Computed values

1. Zn2SnTe4 (space group I-42m): PBEsol formation energy from the elements -0.25 eV atom⁻¹
2. Fe8RuNi (space group P3m1): PET-OMat-S (machine-learned potential) formation energy from the elements 0.10 eV atom⁻¹
3. Mg4S2I3Br (space group Cm): PET-OMat-S+D3(BJ) (machine-learned potential) formation energy from the elements -1.48 eV atom⁻¹
4. CdZn2O3 (space group I-4m2): PBEsol formation energy from the elements -1.31 eV atom⁻¹
5. FeNi3Si2 (space group P-6m2): MACE-MPA-0 (machine-learned potential) formation energy from the elements -0.40 eV atom⁻¹
6. Sr4Ir4Ga2SnGe (space group I4mm): SCAN (remark: doubtful: it includes the strain energy of another functional's geometry) formation energy from the elements -0.60 eV atom⁻¹
7. Al5PtNi2 (space group I4/mmm): PET-OMat-S (machine-learned potential) formation energy from the elements -0.58 eV atom⁻¹
8. K2FeSe2O6 (space group R-3m): LDA (remark: doubtful: it includes the strain energy of another functional's geometry) formation energy from the elements -1.45 eV atom⁻¹
9. BaSr2CdSb2O (space group I4mm): r2SCAN formation energy from the elements -1.43 eV atom⁻¹
10. Ca3Au2Mg2Sb4 (space group P-3m1): MACE-MPA-0 (machine-learned potential) formation energy from the elements -0.77 eV atom⁻¹
11. LiZrIrSi (space group F-43m): r²SCAN-L formation energy from the elements -0.79 eV atom⁻¹
12. Mg3Sn3Se4Te2 (space group C2/m): r2SCAN formation energy from the elements -0.72 eV atom⁻¹
13. La2YIn3Te6 (space group C2/m): r2SCAN formation energy from the elements -1.22 eV atom⁻¹
14. L21 MnCo2Si: r2SCAN formation energy from the elements -0.52 eV atom⁻¹ [experiment: formation enthalpy -169.6 kJ/mol (powder, 298 K, high-temperature direct synthesis calorimetry)]
15. YSc5SiSe3S2 (space group Cm): PET-OMat-S (machine-learned potential) formation energy from the elements -1.60 eV atom⁻¹
16. BaSrCo2O6 (space group P4/mmm), initial symmetry P4/m: revTPSS (remark: doubtful: it includes the strain energy of another functional's geometry) formation energy from the elements -1.70 eV atom⁻¹
17. C7H6N4S3 (space group P-1): r²SCAN+D4 (remark: doubtful: it includes the strain energy of another functional's geometry) formation energy from the elements 0.06 eV atom⁻¹
18. KInBr3 (space group R-3): SevenNet-l3i5 (machine-learned potential) formation energy from the elements -1.28 eV atom⁻¹
19. CrMg3 (space group I4/mmm): HSE06 formation energy from the elements 0.09 eV atom⁻¹
20. CdV2O6 (space group Amm2): HSE06 formation energy from the elements -2.13 eV atom⁻¹
21. TiAu2Al (space group P4/mmm): WC (remark: doubtful: it includes the strain energy of another functional's geometry) formation energy from the elements -0.45 eV atom⁻¹
22. Ga5PAs2Sb2 (space group I-4m2): PET-OMAD-S+D3(BJ) (machine-learned potential) formation energy from the elements -0.17 eV atom⁻¹
23. Pb2Zn2SSe3 (space group P3m1): r2SCAN formation energy from the elements -0.61 eV atom⁻¹
24. MnMgGe (space group I4mm): PBEsol formation energy from the elements 0.02 eV atom⁻¹
25. Ti2Ta3V3 (space group Immm): SevenNet-0 (machine-learned potential) formation energy from the elements -0.01 eV atom⁻¹
26. ordered Ga0.5Al0.5Bi (space group P6_3mc): HSE06+D3(BJ) (remark: doubtful: it includes the strain energy of another functional's geometry) formation energy from the elements 0.26 eV atom⁻¹
27. ordered Mg0.25Hg0.75Te (space group R3m): LDA formation energy from the elements -0.28 eV atom⁻¹
28. UPdZn (space group P-62m): BEEF-vdW (remark: not the ground state; doubtful: it includes the strain energy of another functional's geometry) formation energy from the elements -0.24 eV atom⁻¹
29. Cr2FeGaN (space group P4/mmm): r2SCAN (remark: doubtful) formation energy from the elements -0.17 eV atom⁻¹
30. AgAlSeSO8 (space group C2/m), ordering with C2/m symmetry, 0% of pairs unlike: BEEF-vdW (remark: doubtful: it includes the strain energy of another functional's geometry) formation energy from the elements -1.30 eV atom⁻¹
31. K3SbO4 (space group Imm2): HSE06 formation energy from the elements -1.53 eV atom⁻¹
32. C10H18Br2N4Te2Sn (space group P-1): rVV10 formation energy from the elements -0.15 eV atom⁻¹